When SrPt2As2 [P2_1/c, No. 14] is calculated with r2SCAN, the V/N is 20.0 A^3/atom. When Zr16SiAs15 [Im-3m, No. 229] is calculated with r2SCAN, the V/N is 20.3 A^3/atom. We ran r2SCAN on SrAg [Pnma, No. 62] and found that its V/N is 31.6 A^3/atom. When it is measured, the volume is 31.64 Å³/atom (diffraction). We ran r2SCAN on La31V [P4/mmm, No. 123] and found that its V/N is 37.0 A^3/atom. When ordered Mg0.25Hg0.25Zn0.5S [I-4, No. 82] is calculated with r2SCAN, the V/N is 21.7 A^3/atom. When Gd2O2Se (gadolinium oxyselenide) [P-3m1, No. 164] is calculated with r2SCAN, the V/N is 18.0 A^3/atom. Measurements on it find a volume of 17.81 Å³/atom (diffraction). We ran r2SCAN+rVV10 on HgSn3SbP [Imm2, No. 44] and found that its V/N is 31.3 A^3/atom. When AgCuHgSnSe4 [I-4, No. 82] is calculated with r2SCANh, the V/N is 26.2 A^3/atom.